fcc Sn
functional: MACE-MPA-0 (machine-learned potential)
volume per atom: 27.5 A^3/atom
expt.: Sn (I41/amd): volume 27.05 Å³/atom (diffraction)

tetragonal ZrS (P4/nmm, #129)
functional: r2SCAN
volume per atom: 18.0 A^3/atom
expt.: volume 19.88 Å³/atom (diffraction)

tetragonal Al₂MnLa₃O₉ (P4/mmm, #123)
functional: PET-OMat-S (machine-learned potential)
volume per atom: 11.4 A^3/atom

wurtzite InAs
functional: PBE+D3(BJ)
volume per atom: 28.4 A^3/atom
expt.: InAs (F-43m): volume 27.79 Å³/atom (diffraction)

YCu2Er (Fm-3m)
functional: PBE+U
volume per atom: 20.8 A^3/atom

tetragonal TiHfPb₂O₆ (I4/m, #87), (001) plane strained biaxially by -0.75%
functional: PBE
volume per atom: 13.2 A^3/atom

trigonal Nb₂SSe₂Te (P3m1, #156)
functional: rev-vdW-DF2
volume per atom: 23.1 A^3/atom

Sc2InAlN4 (R-3m), +1.2% biaxial strain in the (0001) plane
functional: PET-OMat-S+D3(BJ) (machine-learned potential)
volume per atom: 11.0 A^3/atom